{"formula": "NbI4", "sg": "Cmc21", "xc": "r2SCAN+rVV10", "E_form [eV per atom]": -0.57, "experimental value": "formation enthalpy = -260 kJ/mol"}
{"formula": "BaFeO2F", "sg": "P63/mmc", "xc": "r2SCAN+rVV10", "E_form [eV per atom]": -2.77}
{"formula": "Ac6Mn4P4O7", "sg": "P-4m2", "xc": "DFT-r2SCAN", "E_form [eV per atom]": -2.51}
{"formula": "AgSnTe2", "sg": "R-3m", "xc": "DFT-r2SCAN", "E_form [eV per atom]": -0.20}
{"formula": "NiPdH", "sg": "P4/mmm", "xc": "DFT-r2SCAN", "E_form [eV per atom]": 0.06}
{"formula": "AgBr2", "sg": "P-3m1", "xc": "r2SCAN+rVV10", "E_form [eV per atom]": -0.26}
{"formula": "Lu3BC3", "sg": "Cmcm", "xc": "DFT-r2SCAN", "E_form [eV per atom]": -0.64}
{"formula": "MgNiCo2O4", "sg": "C2/m", "xc": "r2SCAN+U", "E_form [eV per atom]": -1.69}
{"formula": "BiNbO4", "sg": "Cc", "xc": "r2SCAN+U", "E_form [eV per atom]": -2.39}
{"formula": "AgCuFe2Te4", "sg": "Pm", "xc": "DFT-r2SCAN", "E_form [eV per atom]": -0.07}
{"formula": "Ba2Ir3In", "sg": "R-3m", "xc": "DFT-r2SCAN", "E_form [eV per atom]": -0.19}
{"formula": "FeRhO4", "sg": "Cmmm", "xc": "r2SCAN+U", "E_form [eV per atom]": -1.17}
{"formula": "Mn(NH3)S", "sg": "P2_1/m", "xc": "DFT-r2SCAN", "E_form [eV per atom]": -0.61}
{"formula": "Li2ThN2", "sg": "P-3m1", "xc": "HSE06+D3", "E_form [eV per atom]": -1.25}
{"formula": "Ti4Mn3Cu", "sg": "Im-3m", "case": "spin polarization neglected", "xc": "DFT-r2SCAN", "E_form [eV per atom]": -0.05}
{"formula": "Li2FeVO4", "sg": "C222_1", "xc": "DFT-r2SCAN", "E_form [eV per atom]": -2.22}
{"formula": "TlBiI4", "sg": "P2/c", "xc": "r2SCAN+rVV10", "E_form [eV per atom]": -0.55}
{"formula": "OsAu2Be3", "sg": "P4/mmm", "xc": "DFT-r2SCAN", "E_form [eV per atom]": -0.12}
{"formula": "layered α-LiAlO2", "xc": "DFT-r2SCAN", "E_form [eV per atom]": -2.97, "experimental value": "LiAlO2 (γ, P41212): formation enthalpy = -3.0799 eV/atom (298.15 K, solution calorimetry)"}
{"formula": "RbWTe3", "sg": "P6_3/mmc", "xc": "DFT-r2SCAN", "E_form [eV per atom]": -0.33}
{"formula": "Ba3SiTeS4", "sg": "Pnma", "xc": "HSEsol", "E_form [eV per atom]": -1.86}
{"formula": "SrYb2F6", "sg": "P-3m1", "xc": "DFT-PBE", "E_form [eV per atom]": -3.74}
{"formula": "Au(AsF6)F2", "sg": "P-1", "xc": "r2SCAN+rVV10", "E_form [eV per atom]": -1.79}
{"formula": "Rb2Se2", "sg": "P-62m", "xc": "r2SCAN+rVV10", "E_form [eV per atom]": -1.10}
{"formula": "Cs2BaF4", "sg": "I-42d", "xc": "DFT-HSE06", "E_form [eV per atom]": -3.20}
{"formula": "LiV3O6", "sg": "P-1", "xc": "DFT-r2SCAN", "E_form [eV per atom]": -2.55}
{"formula": "LiCu2O2", "sg": "Pnma", "xc": "DFT-r2SCAN", "E_form [eV per atom]": -1.10, "experimental value": "formation enthalpy = -555.8 kJ/mol (powder, 298 K, HCl solution calorimetry at room temperature)"}
{"formula": "Cs4Pd2Sn9", "sg": "I4mm", "xc": "DFT-PBE", "E_form [eV per atom]": -0.31}
{"formula": "CsFeO2", "sg": "Ima2", "xc": "r2SCAN+U", "E_form [eV per atom]": -1.78}
{"formula": "CsKMo2F6", "sg": "F-43m", "xc": "r2SCAN+U", "E_form [eV per atom]": -2.47}
{"formula": "K3Na2Mg3H12", "sg": "R-3m", "xc": "DFT-r2SCAN", "E_form [eV per atom]": -0.20}
{"formula": "BaReO3N", "sg": "P2_1/c", "xc": "DFT-HSE06", "E_form [eV per atom]": -1.82}